We ran PBEsol on rhombohedral SrCu₂Ga intermetallic (space group #166) and found that its in-plane ρ0 × λ (⊥ c) is 9.147 10⁻¹⁶ Ω m² and its ρ0 × λ (∥ c) is 33.12 10⁻¹⁶ Ω m².
When tetragonal Heusler FeRh₂Sb is calculated with PBEsol, the cell volume per atom is 14.5 Å3/atom.
We ran rev-vdW-DF2 on Ba2CaWO6 (space group C2/m) (+1% uniaxial strain along [001]) and found that its cell volume per atom is 15.1 Å3/atom. In the lab, unstrained Ba2CaWO6 (I4/m) shows a volume of 14.76 Å³/atom (diffraction).
When orthorhombic LaBr₂I (space group #63) is calculated with PBEsol, the static εr is 9.7.
We ran r2SCAN+D3(BJ) on monoclinic SbS₂ (space group #12) and found that its formation energy from the elements is -0.34 eV atom⁻¹.
When orthorhombic CoNiAgCu intermetallic (space group #25) is calculated with HSE06 (remark: without LO-TO splitting), the highest-frequency Γ mode without LO–TO splitting is 220 cm⁻¹.
When rhombohedral lutetium gold fluoride (LuAuF₆) (space group #148) (using the YAuF₆ cell parameters) is calculated with rev-vdW-DF2+U+SOC, the average DOS within approximately ±0.2 eV of the Fermi level is 0.807 states/eV per atom.
We ran r2SCAN+rVV10 on tetragonal MgFe₂SiP (space group #107) (using the CdFe₂SiP cell parameters) and found that its average DOS within approximately ±0.2 eV of the Fermi level is 0.691 states/eV per atom.
We ran BEEF-vdW on NbWS4 (space group P2/m) and found that its cell volume per atom is 20.3 Å3/atom.
We ran SevenNet-l3i5 (machine-learned potential) on monoclinic Ca₂N₂S (space group #15) (uniaxially strained by +1.6% along [010]) (remark: without LO-TO splitting) and found that its highest-frequency Γ mode without LO–TO splitting is 1667 cm⁻¹.
When Au (space group R-3m) is calculated with HSE12s, the computed energy band gap is 0.00 eV. Measurements on Au (phase not stated) find a band gap of 0 eV (a metal, no gap).
We ran PBEsol on Ba2RhPd (space group R3m) (remark: without LO-TO splitting) and found that its highest-frequency Γ mode without LO–TO splitting is 219 cm⁻¹.
We ran Hartree-Fock on CdZnAlIn3O8 (space group R3m) (remark: doubtful: the cell is unstable against strain in DFT) and found that its Hill-averaged shear modulus GH is 33.19 GPa, its VRH-averaged elastic modulus E is 93.53 GPa, its elastic stiffness c11 is 277.9 GPa, its elastic stiffness c12 is 142.0 GPa, its elastic stiffness c13 is 114.1 GPa and its elastic stiffness c33 is 252.2 GPa.
We ran r2SCAN on tetragonal lanthanum copper silicide (LaCuSi) (space group #119) and found that its resistivity ρ at 300 K is 91.6 μΩ-cm.
When trigonal GeSnS₂Te₂ (space group #156) is calculated with LDA, the cell volume per atom is 24.3 Å3/atom.
When triclinic CdHgZn₂Se₃Te (space group #1) is calculated with HSE06, the cell volume per atom is 27.4 Å3/atom.